Calculated properties

HgCuSBr (P21/m, monoclinic); HSE06 hybrid DFT; volume 26 Å3/atom [measured: HgCuSBr (Pbam): volume = 23.72 Å³/atom (diffraction)]
(001)-oriented TiCu5La2Ba4O14 surface (P4/mmm, tetragonal); r2SCAN meta-GGA; surface energy σ 0.7 J/m^2
(103)-oriented ZnMg3Se4 surface (I-42m, tetragonal); r2SCAN+rVV10; surface energy σ 0.7 J/m^2
(100)-oriented Al16Co7Ti6 surface (Fm-3m, cubic); r2SCAN meta-GGA; surface energy σ 2.2 J/m^2
IrRu2TaTiGeSi (Cc, monoclinic); r2SCAN meta-GGA; enthalpy of formation -0.7 eV/atom
BaTh2W6Si6C3 (P4/mmm); r2SCAN meta-GGA; shear modulus G 98 GPa; Young modulus 250 GPa
SrCuGa (P213); r2SCAN meta-GGA; volume 24 Å3/atom
(11-20)-oriented Bi5Pb15Tl7O surface (R3m, rhombohedral); r2SCAN+rVV10 (remark: perhaps lowered by a distortion); surface energy σ 0.5 J/m^2
Na13K2 (P42/mnm, tetragonal); r2SCAN meta-GGA; bulk modulus B 7 GPa
(102)-oriented Ti3Ac4O12 surface (I4/mmm, tetragonal); r2SCAN meta-GGA; surface energy σ 1.2 J/m^2
Au2NbTaTi2N2 (P21/m, monoclinic); r2SCAN meta-GGA; volume 14 Å3/atom
Lu3Gd5O12 (R-3, rhombohedral); r2SCAN meta-GGA; bulk modulus B 150 GPa
Al2CaO4 (P21/c, monoclinic); r2SCAN meta-GGA; ρ 3.00 g/cc; E_compound − E_competing phases 10 meV/atom; cohesive energy (E_coh) 6.26 eV/atom [measured: density = 2.98 g/cm³ (monoclinic, 298 K)]
realgar (As4S4) (P21/c), P on S's site; the study of a defect (r2SCAN+rVV10, against HSE06's band edges); formation energy of the defect with the Fermi level at mid-gap, under growth conditions that favour it 1.33 eV
SnTh3O7 (P4/nmm, tetragonal), yttrium-on-thorium substitution (Y_Th); the study of a defect (r2SCAN+rVV10, against HSE06's band edges, with one trapped carrier's self-interaction removed); formation energy of the defect with the Fermi level at mid-gap, under growth conditions that favour it 0.21 eV
KBiO3 (Pn-3), (100) surface; r2SCAN meta-GGA; ionization energy 3.2 eV